Computed values

Ge2SeCTe5 (P3m1); r2SCAN meta-GGA (remark: doubtful: it includes the strain energy of another functional's geometry); energy of formation: 0.5 eV/atom
InSbSeTe2 (R3m); rVV10; energy of formation: -0.2 eV/atom
tin dioxide (C2/c); mBJ; calculated band gap: 2.7 eV; vs measured: SnO2 (rutile, P42/mnm): band gap = 3.6 eV (direct, low temperature)
Fe2Co2N (P4/mmm), under an applied pressure of 10 GPa; WC; net moment: 1.5 μB/atom
TiGeSiO6 (P2), (001) in-plane biaxial strain of -3%; DFT (PBEsol); energy relative to the unstrained cell: 12.56 meV/atom; mean in-plane stress, positive in tension: -3.827 GPa
Fe4TeSeO12 (Cmmm); RPBE; density of states within about 0.4 eV of the Fermi level: 0.438 states/eV per atom; spin polarisation near the Fermi level: -47.05 %; largest spin moment on one atom: 1.136 μB
VMoS4 (C2/m); r2SCAN meta-GGA (remark: doubtful: it includes the strain energy of another functional's geometry); energy of formation: -0.8 eV/atom
TaMo2 (P-3m1); EAM (force field) (remark: without LO-TO splitting); top optical phonon: 234 cm-1
GeSi3 (Fmm2), (100) in-plane biaxial strain of -1%; DFT-LDA; volume: 21 Å³/atom
NbAg (Pmma), keeping the MoAg lattice; PBE+rVV10L; density of states within about 0.2 eV of the Fermi level: 0.566 states/eV per atom; mean Fermi velocity: 4.887 10⁵ m/s
lead metaantimonate (R3); SevenNet-l3i5 (machine-learned potential) (remark: without LO-TO splitting); top optical phonon: 657 cm-1
Cd3ZnSe4 (P3m1); PET-OMAD-S (machine-learned potential); energy of formation: -0.6 eV/atom
NbWS2Se2, two-dimensional crystal, strained +1.6% along both in-plane axes; r2SCAN meta-GGA; density of states within about 0.2 eV of the Fermi level: 0.433 states/eV per atom
Ti3Cr2N5 (C2/m), +0.8% biaxial strain in the (010) plane; DFT (PBE); density of states within about 0.2 eV of the Fermi level: 0.378 states/eV per atom; spin polarisation near the Fermi level: -9.78 %; largest spin moment on one atom: 2.417 μB
Au2GaSb (Pmn21); MS2; density of states within about 0.2 eV of the Fermi level: 0.382 states/eV per atom
ThCr2B6 (Immm); DFT (PBEsol); volume: 9 Å³/atom; vs measured: volume = 9.67 Å³/atom (diffraction)